crystal & space group & case & functional & remark & result & experiment \\
\hline
SiGe & Cm & neutral Si vacancy (site 1 of 6), 36-atom cell, Si-rich & r²SCAN & doubtful: it includes the strain energy of another functional's geometry & defect formation energy 3.64 eV & - \\
Fe3Co2Ni & P4/mmm & (110) surface, 4.1 Å thick & PBE & - & WF 4.75 eV & - \\
LaScAlGaO6 & R3 & - & MACE-MPA-0 (machine-learned potential) & - & second-order elastic constant C44 73.88 GPa; largest normal-mode wavenumber at the simulation cell's Brillouin-zone center 683.4 cm-1; energy of mixing ΔE_mix (reference states: LaAl2GaO6 and LaSc2GaO6, both in space group R3) -38.58 meV atom⁻¹; Poisson's ratio (Hill) 0.286; polycrystalline longitudinal elastic wave velocity vl 7.099 km s⁻¹; transverse elastic wave velocity in the polycrystal 3.885 km s⁻¹ & - \\
ordered Sn0.1Si0.9 & R3m & substitutional As impurity at the Sn site (As_Sn), substituted fraction x = 1/4 & r²SCAN & - & cell parameter a 3.911 angstrom; c-axis lattice parameter 47.85 angstrom; mean dopant–neighbour distance over the 4 closest atoms 2.426 angstrom; change in cell volume per atom -1.555 % & - \\
awaruite (Ni3Fe) & - & (111) surface, 4.1 Å thick & vdW-DF-cx & - & WF 4.78 eV & - \\
FeB-type titanium monosilicide & Pnma & - & PBE & doubtful: it includes the strain energy of another functional's geometry & heat of formation -0.76 eV per atom & formation enthalpy -39.2 kcal/mol (orthorhombic) \\
ordered HgSe0.5Te0.5 & P3m1 & (11-20) surface, 6.6 Å thick & PBEsol & doubtful: it includes the strain energy of another functional's geometry & surface energy 0.14 J/m² & - \\
SiCO4 & P21 & - & HSE06 & - & calculated max. energy gap near EF 8.438 eV; calculated E_LUMO − E_HOMO 8.438 eV & - \\
Mg3Se2S & Cmc2_1 & - & r²SCAN & - & heat of formation -1.53 eV per atom & - \\
In2CS & R3m & (11-20) surface, 7.7 Å thick & PBE0 & - & ionization potential (IP) 5.63 eV & - \\
TiMoC & P3m1 & - & SevenNet-0 (machine-learned potential) & - & lowest ω_opt(Γ) (< 0 if imaginary) 210.2 cm-1 & - \\
GdPt3 & Pm-3m & (111) surface, 11.8 Å film & PBE & - & near-Fermi-level density of states (DOS, window half-width ≈ 0.2 eV) 0.871 states/eV per atom; spin polarization ratio near the Fermi energy 2.45 %; largest atomic spin magnetic moment 6.944 μB & - \\
Ti3Co3Ge2Si & P3 & neutral Co-on-Ti antisite, 27-atom cell & PBEsol & - & mean outward NN displacement Δr around the defect -0.034 angstrom; largest displacement magnitude among host-lattice atoms 0.164 angstrom & - \\
YHg & Pm-3m & (110) surface, 10.4 Å film & r²SCAN & - & WF 3.62 eV & - \\
ferroelectric orthorhombic zirconia & - & (100) surface, 10.6 Å thick & HSE06@PBE & - & calculated Eg^dir 5.673 eV & bulk ZrO2 (monoclinic, P21/c): smallest direct gap 5.3 eV (electron energy loss spectroscopy) \\
BiSbTe3 & P2_1/m & 2D sheet, thickness of 2 layers & HSE06@PBE & - & electron affinity χ 4.14 eV & - \\
Sb8S6Te5Se & Pm & - & MACE-MPA-0+D3(BJ) (machine-learned potential) & - & average volume per atom 28.5 Å^3/atom & - \\
δ′-Ti2N & I41/amd & O substituting for N, 1 in 10 & PBEsol & - & substitution energy -1.42 eV & - \\
CsCl-type potassium chloride & - & (110) surface, 10.9 Å thick & PBE & - & electron affinity χ 1.37 eV & KCl (Fm-3m): electron affinity 0.38 eV (single crystal, additively coloured crystal with K colloids, 300-450 C, assuming metal work function 2.2 eV, electronic conductivity temperature dependence) \\
ordered MgAl0.5In0.5 & P2/m & - & PBEsol & - & near-Fermi-level density of states (DOS, window half-width ≈ 0.4 eV) 0.407 states/eV per atom & - \\
Zn4SSe2Te & P3m1 & (11-20) surface, 4.1 Å thick & PBEsol & - & ionization potential (IP) 5.97 eV & - \\
Ba2SrZrTi2O9 & P-3m1 & - & PBEsol & doubtful: the cell and its end members may not have kept one structure & energy of mixing ΔE_mix (reference states: Ba3ZrTi2O9 and Sr3ZrTi2O9, both in space group P-3m1) 0.933 meV atom⁻¹ & - \\
Pb5S4Se & Immm & (010) surface, 8.9 Å film & HSE06@PBE & - & electron affinity χ 3.34 eV & - \\
rock salt europium monoxide & - & (001) surface, 5.1 Å thick & PBE & - & magnetic moment 3.48 μB per atom & - \\
Hf2ZrS6 & C2/m & - & PBE+D3(BJ) & - & heat of formation -1.70 eV per atom & - \\
HfZrSn2S8 & P3m1 & neutral H interstitial defect (H_i), 36-site supercell & PBE+D3(BJ) & - & largest displacement magnitude among host-lattice atoms 0.201 angstrom & - \\
Ge2SiN4 & R3m & - & PBE & doubtful: it includes the strain energy of another functional's geometry & heat of formation -0.20 eV per atom & - \\
ScZnAlO4 & R3m & - & SevenNet-0 (machine-learned potential) & without LO-TO splitting & ω_max(Γ) 674 cm-1 & - \\
Ni7Si4 & P-6m2 & substitutional Al impurity at the Si site (Al_Si) (3-fold site), 8.33% Al substitution & PBE & - & cell parameter a 3.873 angstrom; c-axis lattice parameter 9.870 angstrom; mean dopant–neighbour distance over the 3 closest atoms 2.298 angstrom; change in cell volume per atom 0.765 % & - \\
HfTiN & Cmmm & (010) surface, 3.7 Å thick & AM05 & doubtful: it includes the strain energy of another functional's geometry & surface energy 2.85 J/m² & - \\
sodium niobate & C2/c & - & MACE-MPA-0+D3(BJ) (machine-learned potential) & - & heat of formation -2.54 eV per atom & NaNbO3 (Pbcm): formation enthalpy -1315.9 kJ/mol (298 K) \\
Fe2PtPd & Pmmm & - & LDA & - & near-Fermi-level density of states (DOS, window half-width ≈ 0.2 eV) 0.687 states/eV per atom; ⟨vF⟩ 4.115 10⁵ m/s; spin polarization ratio near the Fermi energy -41.84 %; largest atomic spin magnetic moment 2.769 μB & - \\